Calculated properties

According to PBEsol, Ru₃Ni₂ (R3̄m, no. 166) has a mean density of states in a window of roughly ±0.2 eV centred on E_F of 1.390 states/eV per atom, a spin polarization near E_F of -22.82 % and a largest atomic spin magnetic moment of 0.364 Bohr magnetons. According to PBEsol, Ba₂PbAsBi (Cmc2₁, no. 36) has a cell volume per atom of 37.8 Å3/atom. According to HSE06, Sn₂HgSeTe₂ (I4/mmm, no. 139) (cell parameters taken from Pb₂HgSeTe₂) has a mean density of states in a window of roughly ±0.2 eV centred on E_F of 0.077 states/eV per atom. At the EAM (force field) level, Pd3Co7 (C2/m) shows a lowest optical phonon frequency at Γ (imaginary shown as negative) of 81.54 cm^-1. At the r²SCAN level, IrSn₂ (Fm3̄m, no. 225) (+1.5% (110) biaxial strain) shows a cell volume per atom of 21.8 Å3/atom. When unstrained IrSn2 (Fm-3m) is measured, the volume is 21.22 Å³/atom (diffraction). At the PBEsol level, MnCo₅Tl₆ (Cmmm, no. 65) (+1% (001) biaxial strain) shows a longest Co–neighbour distance in the first coordination sphere of 3.193 Å and a lattice strain perpendicular to the (001) planes of -1.249 %. At the HSE06+BSE level, carbon disulphide (P4₂/mnm, no. 136) shows an E_b (lowest direct exciton) of 2.857 eV and an energy of the lowest optically active exciton of 3.386 eV. At the r2SCANh level, elpasolite Cs₂KGaF₆ (+3% uniaxial strain parallel to [001]) shows a calculated E_g^dir of 8.087 eV. According to PET-MAD-S 1.6 (machine-learned potential), MgAu₂SiS₂Se₂ (C2, no. 5) (remark: without LO-TO splitting) has a highest Γ-point phonon frequency of 484 cm^-1. At the MACE-MPA-0 (machine-learned potential) level, RbIrBiO₆ (P312, no. 149) shows an arithmetic mean of the Voigt and Reuss shear moduli of 9.59 GPa, a Young's modulus (Voigt–Reuss–Hill average) of 25.83 GPa, a C11 of 77.22 GPa, a C12 of 49.50 GPa, a C13 of 10.18 GPa and a C33 of 23.43 GPa. According to r²SCAN, YAu₂SnAl (P4/nmm, no. 129) (cell parameters taken from YAu₂GaAl) (remark: doubtful) has a mean density of states in a window of roughly ±0.2 eV centred on E_F of 0.259 states/eV per atom. According to r²SCAN, kyanite (Al₂SiO₅) (P1̄, no. 2) (-1.6% uniaxial strain parallel to [100]) has a cell length a of 5.479 Å, a lattice constant b of 7.130 Å, a lattice parameter c of 7.884 Å, a D_calc of 3.708 g/cm^3, an average nearest-neighbor distance of 1.717 Å and a shortest O–neighbor distance in the first coordination shell of 1.619 Å. When Al2SiO5 (P-1) is measured, a = 7.126, b = 7.852, c = 5.572 Å (single crystal, single-crystal X-ray diffraction, on the paper's own axes). When unstrained Al2SiO5 (kyanite, P-1) is measured, the density is 3.6 g/cm³ (from specific gravity). According to PET-OMAD-S (machine-learned potential), Zr3ReAl3Si2 (P-62m) (+3% uniaxial strain along [0001], other dimensions held) has a ΔE vs. the undeformed cell of 10.38 meV atom⁻¹ and a uniaxial stress (tension positive) of 6.330 GPa. According to HISS, ZnPtF₆ (R3̄, no. 148) has a calculated electronic band gap of 5.48 eV. At the PBEsol+DMFT level, Mn₂PtPdNi₂ (P4/mmm, no. 123) (under an applied pressure of 2 GPa) shows a largest lasting magnetic moment of any d shell in the paramagnetic regime of 3.679 Bohr magnetons and a maximum equal-time d-shell moment of 3.808 Bohr magnetons. At the r²SCAN level, rhodochrosite (manganese(II) carbonate) (R3̄c, no. 167) (+1% uniaxial strain parallel to [0001]) (remark: doubtful) shows a harmonic average of the effective mass of holes over crystal directions of 3.602 m₀. According to LDA, W₂TiMoTe₈ (Pmm2, no. 25) has a calculated electronic band gap of 0.00 eV. According to HSE06, ReSnTeS₂Se (Cm, no. 8) (+1.5% (010) biaxial strain) has a calculated electronic band gap of 0.00 eV. At the PBEsol level, MgScAlTe4 (I-4) shows a cell volume per atom of 33.2 Å3/atom. According to TASK, LiMgBN₂ (I4̄m2, no. 119) has a calculated E_g^dir of 5.762 eV. At the r2SCAN+D3(BJ) level, calcium astatide (P3̄m1, no. 164) ((0001) biaxial strain, ε_∥ = +3%, ε_⊥ = 0) shows an electron band mass of 0.23 m₀. At the BLYP level, TaOsP (Pnma) (remark: doubtful: it includes the strain energy of another functional's geometry) shows a formation energy from the elements of -0.34 eV atom⁻¹. According to BEEF-vdW, Sr2AuZn (P21/m) has a mean density of states in a window of roughly ±0.2 eV centred on E_F of 0.682 states/eV per atom. At the vdW-DF-cx level, CsBrF₂ (R3̄m, no. 166) shows a formation energy from the elements of -2.05 eV atom⁻¹. At the PBEsol level, LuPt₂Al (Fm3̄m, no. 225) shows a lowest optical phonon frequency at Γ (imaginary shown as negative) of 69.19 cm^-1. According to LDA, SiSe2 (P-3m1) (+2.25% biaxial strain in the (0001) plane) has a cell volume per atom of 21.1 Å3/atom. Experiment gives unstrained SiSe2 (Ibam) a volume of 28.28 Å³/atom (diffraction). According to vdW-DF, tetragonal SrCuO₂ (-2.4% (100) biaxial strain) has a mean density of states in a window of roughly ±0.2 eV centred on E_F of 0.210 states/eV per atom, a ⟨v_F⟩ of 5.975 10⁵ m/s, a ΔE vs. the undeformed cell of 9.987 meV atom⁻¹ and a mean in-plane stress σ_∥ (positive = tensile) of -4.807 GPa. According to PBEsol, Sr₂Sc₂O₅ (P4/mmm, no. 123) (-1% uniaxial strain parallel to [100]) has an electron band mass of 0.74 m₀. According to HSE12s, GeC₂N₄ (Pn3̄m, no. 224) has a calculated E_g^dir of 5.732 eV. According to r2SCAN+rVV10, ordered YAs₀.₅Sb₀.₅ (P4/mmm, no. 123) has a mean density of states in a window of roughly ±0.2 eV centred on E_F of 0.083 states/eV per atom. According to HSE06+D3(BJ), C₅H₈F₄N₂O (C2/c, no. 15) (-0.75% (001) biaxial strain) (remark: doubtful) has a harmonic average of the effective mass of holes over crystal directions of 8.755 m₀. According to PBEsol, ZnNi5 (P-62m) has a D_calc of 9.244 g/cm^3, an average nearest-neighbor distance of 2.457 Å, a cell length a of 4.287 Å, a lattice parameter c of 4.051 Å and a mean Zn-site bond distance (CN = 12) of 2.487 Å.